First-principles data

* V2CN (No. 156): PBEsol elastic constant C33 546.9 GPa, elastic constant C44 216.7 GPa, Poisson's ratio (Hill average) 0.255, longitudinal speed of sound in a polycrystal 9.780 km/s, transverse speed of sound in a polycrystal 5.611 km/s, elastic Debye temperature 905.8 K
* scheelite CaWO4: HSE06 volume 13 Å³/atom; vs lab value: volume 13.03 Å³/atom (diffraction)
* Ni3In (No. 221), -2.4% uniaxial deformation along [001]: PBEsol (remark: without LO-TO splitting) highest zone-center phonon frequency 263 cm-1
* YMo5 (No. 123), fixed ScMo5 cell: PBEsol density of states within about 0.2 eV of the Fermi level 0.738 states/eV per atom, Drude plasma energy (mean over directions) 6.196 eV, Drude plasma energy (in the basal plane) 6.813 eV, Drude plasma energy (along c) 4.724 eV, resistivity times mean free path, ρλ (mean over directions) 7.808 10⁻¹⁶ Ω m², resistivity times mean free path, ρλ (in the basal plane) 6.408 10⁻¹⁶ Ω m²
* ZrPtZn (Cmcm): r²SCAN volume 17 Å³/atom
* Rb2Ca2SbBi (No. 99), +1.5% uniaxial deformation along [100]: SevenNet-0 (machine-learned potential) volume 44 Å³/atom
* NaMgBN2 (No. 119), -0.75% uniaxial deformation along [001]: r²SCAN volume 15 Å³/atom
* Ta2W2CN3 (No. 156): PBEsol volume 10 Å³/atom
* CaTiF6 (No. 225), +2% uniaxial deformation along [110]: r²SCAN mean electronic relative permittivity 2.048, long-wavelength refractive index (mean over directions) 1.431
* AgCaAsS4 (I-4): revPBE0 computed smallest direct gap 3.780 eV
* BaSrC2O6 (Pm): r²SCAN highest zone-centre vibration of the computed cell 1456 cm⁻¹, energy of mixing from BaCO3 and SrCO3 in the P21/m structure 10.57 meV/atom
* BaZnCd3 (I4mm): HISS lowest optical phonon at the zone centre (negative if imaginary) 58.28 cm⁻¹